## PtTe2 (Pbca)
r2SCAN+D4 results
E_f: -0.29 eV per atom
measured: PtTe2 (P-3m1): formation enthalpy -81 kJ/mol (powder, 298.15 K, calorimetry)

## HfO2 containing an isolated tin atom at chemical potential Δμ(O) = −2 eV
VASP (PBEsol, Makov-Payne) results
remark: Fermi level 2 eV below the conduction edge
E^f: 0.459 eV